{"formula": "marcasite-type nickel diselenide", "case": "(100) facet, 9.7 Å film", "xc": "PBEsol+DMFT", "largest screened d-shell local moment in the paramagnetic phase [Bohr magnetons]": 0.335, "largest instantaneous d-shell magnetic moment [Bohr magnetons]": 1.090, "effective mass enhancement": 1.650}
{"formula": "Mn2ZnC", "sg": "R-3m", "case": "(11-20) facet, 7.0 Å film", "xc": "PET-OMat-S (machine-learned potential)", "specific surface energy [J m-2]": 2.02}
{"formula": "BaCoO3", "sg": "Cmcm", "xc": "r2SCAN+rVV10", "net magnetization [μ_B/atom]": 0.60}
{"formula": "ordered GaP0.5Sb0.5", "sg": "Pmc21", "xc": "MACE-MPA-0 (machine-learned potential)", "θ_D from elastic constants [K]": 310.2}
{"formula": "La2IrSn8", "sg": "Cmmm", "xc": "PBEsol", "density of states N(E) averaged over approximately E_F ± 0.4 eV [states/eV per atom]": 0.436}
{"formula": "Ba2AuSb", "sg": "P4/mmm", "xc": "optB88-vdW", "density of states N(E) averaged over approximately E_F ± 0.4 eV [states/eV per atom]": 0.384}
{"formula": "Pd5Cu4", "sg": "I4/mmm", "case": "(101) facet, 13.4 Å film", "xc": "r2SCAN+SOC", "density of states N(E) averaged over approximately E_F ± 0.2 eV [states/eV per atom]": 0.814}
{"formula": "Ag14SnGe", "sg": "Amm2", "case": "neutral Ag vacancy (site 5 of 7), 32-atom cell, from the pure elements", "xc": "r2SCAN", "E_form [eV]": 0.93}
{"formula": "NpO2", "sg": "Fm-3m", "measured": "formation enthalpy -1070 kJ/mol (298 K)", "xc": "r2SCAN", "remark": "doubtful: it includes the strain energy of another functional's geometry", "E_f [eV/atom]": -3.75}
{"formula": "Zr2Sn", "sg": "I4/mcm", "case": "(101) facet, 8.7 Å film", "xc": "PET-OMat-S (machine-learned potential)", "specific surface energy [J m-2]": 1.39}
{"formula": "silica (SiO2)", "sg": "I-42d", "case": "substitutional Fe impurity at the Si site, 25% Fe", "xc": "HSE06", "M_tot per cell [Bohr magnetons]": 4}
{"formula": "β-silicon nitride", "measured": "refractive index 2.02 (β, single crystal, at 589 nm, in the basal plane, immersion); Si3N4 (γ, spinel, Fd-3m): exciton binding energy 0.65 eV (approximate)", "xc": "HSE06+BSE", "binding energy E_b of the lowest-energy direct exciton [eV]": 0.561, "BSE refractive index at 589 nm": 2.043}